Calculated properties

Within PBEsol, CsO (P63/mmc) (remark: without LO-TO splitting) is found to have an ω_max(Γ) of 812 cm⁻¹. As measured, CsO (Immm) has a highest zone-centre phonon of 742 cm⁻¹ (by Raman scattering).

ScPt₂ (Fd3̄m, no. 227) was studied in PET-OMAD-S (machine-learned potential) (remark: without LO-TO splitting), where its ω_max(Γ) equals 274 cm⁻¹.

perovskite potassium zinc fluoride (Pm3̄m, no. 221) was studied in PET-OMAD-S (machine-learned potential) (remark: without LO-TO splitting), where its ω_max(Γ) equals 415 cm⁻¹. Experiment gives it a highest zone-centre phonon of 408.1 cm⁻¹ (single crystal, infrared reflectivity at room temperature).

Within PBEsol, Ta₂Mo₂CN (I4̄m2, no. 119) (remark: without LO-TO splitting) is found to have an ω_max(Γ) of 684 cm⁻¹.